{"formula": "BeHgZn2S4", "sg": "I-42m", "xc": "PET-OMat-S (machine-learned potential)", "volume per atom [Å3/atom]": 19.9}
{"formula": "hexagonal BiAgPb", "sg": "P63mc", "xc": "HISS", "average DOS within approximately ±0.2 eV of the Fermi level [states/eV per atom]": 0.187, "VRH shear modulus G [GPa]": 15.70, "isotropic Young's modulus in the Voigt–Reuss–Hill (VRH) scheme [GPa]": 42.41, "c11 [GPa]": 73.53, "c12 [GPa]": 49.34, "c13 [GPa]": 36.45}
{"formula": "RbKLi2S2", "sg": "P4mm", "xc": "GAM", "E_f [eV atom⁻¹]": -1.00}
{"formula": "rhombohedral NbLaCa2O6", "sg": "R3", "case": "P = 16 GPa", "xc": "DFT-r2SCAN", "static relative permittivity": 16.3, "measured": "NbLaCa2O6 (P21/c) at ambient pressure: static permittivity 23 (ceramic, at microwave frequency)"}
{"formula": "hexagonal MoZnN2", "sg": "P63/mmc", "xc": "DFT-HSE06", "frequency of the lowest Γ-point optical mode (negative values denote imaginary frequencies) [cm^-1]": 75.58}
{"formula": "tetragonal BiMgPbH", "sg": "P4/nmm", "xc": "SevenNet-l3i5 (machine-learned potential)", "E_f [eV atom⁻¹]": 0.16}
{"formula": "tetragonal NbZrSc2Ge2", "sg": "P-4m2", "xc": "DFT-HSE06", "B_0 [GPa]": 110}
{"formula": "hexagonal ordered Zr0.5Ti0.5As", "sg": "P63mc", "xc": "DFT-HSE06", "calculated band-gap energy [eV]": 0.00}
{"formula": "trigonal GaIn2TeSe2", "sg": "P3m1", "case": "uniaxially strained by -0.8% along [11-20]", "xc": "r2SCAN+D3(BJ)", "energy relative to the unstrained structure [meV atom⁻¹]": 0.381, "uniaxial stress (+ tensile, − compressive) [GPa]": -0.513}
{"formula": "cubic SnTaBa2O6", "sg": "Fm-3m", "xc": "DFT-r2SCAN", "E_f [eV atom⁻¹]": -2.77}
{"formula": "monoclinic InZnF5", "sg": "C2/c", "xc": "DFT (LDA)", "remark": "doubtful: it includes the strain energy of another functional's geometry", "E_f [eV atom⁻¹]": -2.58}
{"formula": "L12 Ni3Mn", "sg": "Pm-3m", "case": "uniaxially strained by -2% along [001]", "xc": "HISS", "remark": "doubtful: the run may have ended in a false, metastable or unconverged electronic or spin state; without LO-TO splitting", "top zone-centre optical mode [cm^-1]": 305}
{"formula": "chalcopyrite copper aluminium ditelluride", "case": "+3% (100) biaxial strain, out-of-plane dimension fixed", "xc": "DFT (LDA)", "calculated band-gap energy [eV]": 0.72, "measured": "unstrained CuAlTe2 (I-42d): band gap 2.06 eV"}
{"formula": "tetragonal AgScTe2", "sg": "P-421m", "xc": "evGW@r2SCAN", "calculated smallest direct gap [eV]": 1.644}
{"formula": "hexagonal LuKO2", "sg": "P63/mmc", "case": "in the unit cell of KYO2", "xc": "optPBE-vdW", "calculated smallest direct gap [eV]": 3.423}
{"formula": "rhombohedral Al7As2Sb5", "sg": "R3m", "case": "under uniaxial strain of +2% in the [11-20] direction, other dimensions fixed", "xc": "DFT-HSE06", "mean nearest-neighbour (NN) spacing [Å]": 2.588, "minimum first-shell coordination distance d_min of As [Å]": 2.478, "longest As bond length in the first coordination shell [Å]": 2.599}